Computed values

When orthorhombic bismuth manganite (space group #62) (double counting: fixed, bands: pbesol, kelvin: 600) is calculated with PBEsol+DMFT at 600 K with a fixed double counting, the magnetic ions' share of the states at the poorer edge of the gap by DMFT, taken as 0 if there is no gap or a wide band sets it is 0.00 %.
We ran r2SCAN meta-GGA on K2NiF4-type strontium orthotitanate and found that its formation energy is -3.3 eV per atom. Experiment gives it a formation enthalpy of -2288 kJ/mol (298 K, Kubaschewski's thermochemical tables).
We ran PBEsol+DMFT at 600 K with a fixed double counting on Mn5Al (space group Cmmm) and found that its magnetic ions' share of the states at the poorer edge of the gap by DMFT, taken as 0 if there is no gap or a wide band sets it is 0.00 % and its mean lasting moment of the Mn atoms by DMFT is 3.02 μB.
We ran the relaxation of a second structure type (r²SCAN) on half-Heusler yttrium platinum bismuthide and found that its calculated change of the functional's gap to the ZrBeSi-type form is 0.00 eV and its change of volume to the ZrBeSi-type form is -3.5 %.
When cubic Ni5Sc (space group #216) is calculated with r2SCAN meta-GGA, the volume is 12 Å³ per atom. Measurements on Ni5Sc (P6/mmm) find a volume of 12.34 Å³/atom (diffraction).
When the (11-23) rhombohedral Ga3Co6Mn6Ge surface (space group #166) is calculated with r2SCAN meta-GGA, the surface energy is 2.0 J/m².
When beta-BaHfP2O8 is calculated with r2SCAN meta-GGA, the volume is 15 Å³ per atom.
We ran r2SCAN meta-GGA on the (105) tetragonal Ni2CaGe2 surface (space group #139) (nonmagnetic calculation) and found that its surface energy is 1.2 J/m².
We ran HSE06 hybrid DFT on trigonal TiLi2N2 (space group #164) and found that its bulk modulus in HSE06 is 139.8 GPa, its shear modulus in HSE06 is 129 GPa and its Young's modulus in HSE06 is 297 GPa.
When cubic RhSr2 (space group #225) is calculated with r2SCAN meta-GGA, the magnetic moment is 0.0 μB per atom.
We ran r2SCAN meta-GGA on orthorhombic Al9Rh3Lu2 (space group #63) and found that its volume is 16 Å³ per atom.
We ran PBEsol+DMFT at 600 K, paramagnetic on monoclinic IrLa2O6 (space group #14) and found that its instantaneous local moment by DMFT is 2.287 μB, its lasting local moment by DMFT is 1.87 μB and its paramagnet's gap by DMFT is 0.4 eV.
We ran HSE06 hybrid DFT on tetragonal Fe2Sr3O7 (space group #139) and found that its bulk modulus in HSE06 is 135 GPa, its shear modulus in HSE06 is 76 GPa and its Young's modulus in HSE06 is 192 GPa.
When cubic ScCoTe (space group #216) is calculated with the relaxation of a second structure type (r²SCAN), the calculated change of the functional's gap to the PbFCl-type form is -1.05 eV and the change of volume to the PbFCl-type form is -1.0 %.
When triclinic AlGa2InO6 (space group #2) is calculated with HSE06 hybrid DFT, the calculated least direct gap is 4.18 eV.
We ran r2SCAN meta-GGA on beta-FeB (space group Pnma) and found that its shear modulus is 165 GPa and its Young's modulus is 401 GPa. Experimentally, it has a Young's modulus of 343 GPa (298 K).
We ran r2SCAN meta-GGA on LiPtBi (space group F-43m) and found that its density is 10.75 g/cm³, its energy above competing phases is 32 meV/atom, its cohesive energy is 3.65 eV/atom and its states at Fermi level is 0.46 per eV per atom.
We ran r²SCAN+rVV10 on the (111) tetragonal SnBeAg2Se4 surface (space group #121) (remark: may be polar) and found that its surface energy is 0.5 J/m².
We ran r2SCAN meta-GGA on the (100) tetragonal Sn2HfO6 surface (space group #136) and found that its surface energy is 1.5 J/m².
We ran r2SCAN meta-GGA on rhombohedral Rh3Mg3Ge (space group #166) and found that its magnetic moment is 0.0 μB per atom.
When orthorhombic Sc4SeS3 (space group #65) is calculated with r2SCAN meta-GGA, the density is 4.01 g/cm³, the energy above competing phases is 32 meV/atom, the cohesive energy is 5.48 eV/atom and the states at Fermi level is 0.46 per eV per atom.
When ZnAl2GeN4 (space group I-42m) is calculated with AFQMC on cohesion (with the RPA's size correction), the cohesive energy by AFQMC is 4.98 eV per atom and the share of the cohesive energy that comes from correlation is 41.1 %.
We ran r2SCAN meta-GGA on orthorhombic CuCo3Dy3 (space group #63) (remark: 4f moments left out) and found that its largest atomic moment is 1.43 μB, its magnetisation is 0.00 T, its size of the spin polarisation at Fermi level is 0.00 % and its lead of parallel spins over the best other order is -46 meV per magnetic atom.
We ran r2SCAN meta-GGA on cubic Ti4O3N (space group #221) and found that its shear modulus is 109 GPa and its Young's modulus is 282 GPa.
We ran rev-vdW-DF2 on orthorhombic ScBiSe3 (space group #62) and found that its magnetic moment is 0.0 μB per atom.
We ran r2SCAN meta-GGA on rhombohedral zirconium nitride fluoride (space group #166) and found that its formation energy is -2.7 eV per atom.
We ran r2SCAN meta-GGA on the (213) surface of La5Ag3 (space group I4/mcm) and found that its surface energy is 0.8 J/m².
When orthorhombic GaNa5F8 (space group #65) is calculated with r2SCAN meta-GGA, the volume is 14 Å³ per atom.
When tetragonal FeTi10Sb5 (space group #97) is calculated with r2SCAN meta-GGA, the volume is 18 Å³ per atom.
When monoclinic Sr2P2S6 (space group #14) is calculated with HSE06 hybrid DFT, the calculated band gap is 4.3 eV.
When tetragonal lithium scandate (space group #141) is calculated with GW (G₀W₀@r²SCAN), the calculated band gap is 6.8 eV.
When trigonal Bi2Sr2Se5 (space group #164) is calculated with diffusion Monte Carlo on cohesion (with LDA's fixed nodes), the cohesive energy by diffusion Monte Carlo is 3.57 eV per atom.